Computed values

Task: estimate the DD-r²SCANH result for ordered Cs<sub>1.5</sub>K<sub>0.5</sub>AuAs<sub>0.5</sub>P<sub>0.5</sub> (Pm, No. 6) (biaxial ε<sub>∥</sub> = +1%, (001) plane).
Answer: calculated band gap 1.82 eV

Task: estimate the r²SCAN result for VTi3C4 (Cmmm).
Answer: volume 9.8 Å³ per atom

Q: What does GGA-PBEsol give for MgCaO2 (R-3m) (-2.4% biaxial strain in the (0001) plane, other dimensions held)?
A: The energy relative to the unstrained cell is 13.90 meV/atom and the mean in-plane stress, positive in tension is -8.552 GPa.

Task: estimate the PET-OMat-S (machine-learned potential) result for LaNi2P2 (I4/mmm).
Answer: volume 15.6 Å³ per atom
Measurements on it find a volume of 15.47 Å³/atom (diffraction).

Task: estimate the GGA-PBEsol result for CoNi2In3 (P4/mmm).
Answer: volume 14.8 Å³ per atom

Task: estimate the HSE12 result for VS (Pnma).
Answer: volume 13.3 Å³ per atom
In the lab, it shows a volume of 14.11 Å³/atom (diffraction).

Task: estimate the HSE06 result for NaIn<sub>3</sub>P<sub>2</sub>Se<sub>2</sub> (P-4m2, No. 115).
Answer: lowest optical phonon at the zone centre (negative if imaginary) 41.06 cm⁻¹

Task: estimate the HSE06 result for NbWIrO9 (P3m1).
Answer: density of states within about 0.4 eV of the Fermi level 0.241 states/eV per atom

Q: What does PET-OMat-S (machine-learned potential) give for Pd<sub>4</sub>Mg<sub>3</sub>Al (I4/mmm, No. 139)?
A: The lowest optical phonon at the zone centre (negative if imaginary) is 96.15 cm⁻¹.

Task: estimate the mTASK result for calcite LuBO<sub>3</sub>.
Answer: calculated band gap 7.82 eV

Task: estimate the HSE06 result for ordered AlP<sub>0.5</sub>As<sub>0.5</sub> (Pmc2<sub>1</sub>, No. 26) (constrained to the Al<sub>2</sub>PSb lattice).
Answer: calculated smallest direct gap 2.333 eV

Q: What does N12-SX give for AlSb (F-43m, No. 216) (biaxial ε<sub>∥</sub> = +2.4%, (110) plane)?
A: The calculated band gap is 1.62 eV.
When unstrained AlSb (zincblende, F-43m) is measured, the band gap is 1.6 eV (0 K).